Computed values

Crystal  Symmetry  Case  lab value  Method  Remark  Result
NbRuPtTi  P4mm  -  -  LDA  -  V/N 15.0 Å^3/atom
CoCuAl2  Fm-3m, No. 225  -  -  PET-OMAD-S (machine-learned potential)  -  Voigt–Reuss–Hill shear modulus 57.15 GPa; Young's modulus (Voigt–Reuss–Hill average) 152.5 GPa; C11 179.1 GPa; C12 140.7 GPa; C44 113.8 GPa; ν_VRH 0.334
β-cristobalite SiO2  I-42d  -  SiO2 (P3121): volume 12.58 Å³/atom (diffraction)  BKS (force field)  doubtful  V/N 16.9 Å^3/atom
KYS2  R-3m, No. 166  -  -  PBEsol  -  compression modulus 47 GPa
VTaB2  P-6m2, No. 187  -  -  PBE  -  computed bandgap energy 0.00 eV
BeZnSeTe  R3m, No. 160  -  -  PBEsol  -  compression modulus 63 GPa
Ca2ZnAs2  I4/mmm  -  -  PBEsol+D3  without LO-TO splitting  highest optical phonon frequency at Γ 330 1/cm
L12 LaPd3  Pm-3m, No. 221  -  -  PBEsol  -  lowest zone-centre optic mode frequency (negative when imaginary) 101.6 1/cm; EPC constant λ 0.114; electronic mean free path ℓ at 300 K 27.41 nm
w-BN  P63mc, No. 186  -2.4% (10-10) biaxial strain  -  non-SCC DFTB (tight binding)  -  energy difference ΔE with respect to the unstrained lattice 18.12 meV/atom; ⟨σ∥⟩ (tension positive) -20.28 GPa
NbRh  P63/mmc, No. 194  -  NbRh (P4/mmm): volume 15.38 Å³/atom (diffraction)  PW91  -  V/N 18.2 Å^3/atom
K3Na5S4  P-43m  -  -  PET-OMAD-S (machine-learned potential)  doubtful: the cell is unstable against strain in DFT  compression modulus 24 GPa
TaWMo2  F-43m, No. 216  -  -  PBEsol  -  V/N 15.9 Å^3/atom
Y2C  R-3m, No. 166  +1.5% (0001) biaxial strain  unstrained Y2C (R-3m): resistivity 446 μΩ cm (293 K), resistivity 217 μΩ cm (polycrystal, 300 K)  PBEsol  -  phonon resistivity ρph perpendicular to c at T = 300 K 45.42 micro-ohm cm; phonon-induced electrical resistivity in the c direction at 300 K 129.9 micro-ohm cm; EPC constant λ 0.285; electronic mean free path ℓ at 300 K 3.608 nm
rock-salt ZrN  -  -  Poisson's ratio 0.26, Debye temperature 515 K (calorimetric, heat capacity)  PBEsol  -  ν_VRH 0.250; speed of sound (longitudinal, polycrystalline) 8.104 km s⁻¹; shear sound speed (polycrystalline) 4.681 km s⁻¹; Debye temperature from elastic wave velocities 679.9 K
marcasite-type FeSe2  Pnnm, No. 58  at 2 GPa  FeSe2 (Pnnm) at ambient pressure: thermal conductivity 7.96 W/(m K) (polycrystal, 99.7% dense, 300 K, less the electrons' part, laser flash)  PBEsol  -  lowest zone-centre optic mode frequency (negative when imaginary) 150.7 1/cm; κl,avg (300 K) 32.95 W m-1 K-1; average lattice thermal conductivity of the isotopically pure crystal at 300 K 39.22 W m-1 K-1
211 MAX phase Nb2AlC  -  using the Nb2GaC cell parameters  -  WC  -  near-Fermi-level density of states (DOS, window half-width ≈ 0.2 eV) 0.397 states/eV per atom